Simulation summary

* BPO4 (space group Pa-3): DFT-r2SCAN heat of formation -2.43 eV per atom
* F2O3Si2 (space group P2_13, #198): r2SCAN+rVV10 heat of formation -3.19 eV per atom
* AlO3Ti (space group R32, #155), NSP calculation: DFT-r2SCAN heat of formation -3.15 eV per atom
* Cs2Mo3O12Ti (space group R3, #146): BEEF-vdW heat of formation -2.24 eV per atom
* RbH (space group Cmcm): DFT-HSE06 heat of formation -0.14 eV per atom; vs experiment: RbH (Fm-3m): formation enthalpy -52.3 kJ/mol (powder, tabulated standard enthalpy of formation)
* LiMnN2 (space group P6_3/mmc, #194): DFT-r2SCAN heat of formation -0.36 eV per atom
* MgNaO4RbTi (space group I-4, #82): DFT-PBEsol heat of formation -2.47 eV per atom
* Ge2P2Se6 (space group R-3, #148): r2SCAN+rVV10 heat of formation -0.15 eV per atom
* Cu3RbSe2 (space group P-3m1, #164): DFT-HSE06 heat of formation -0.60 eV per atom
* ClF6OV (space group Pm, #6): r2SCAN+D4 heat of formation -1.91 eV per atom
* NbO5V (space group P2_1/m, #11): r2SCAN+D4 heat of formation -2.69 eV per atom
* As5Ge5KP2 (space group C2/m, #12): r2SCAN+rVV10 heat of formation -0.16 eV per atom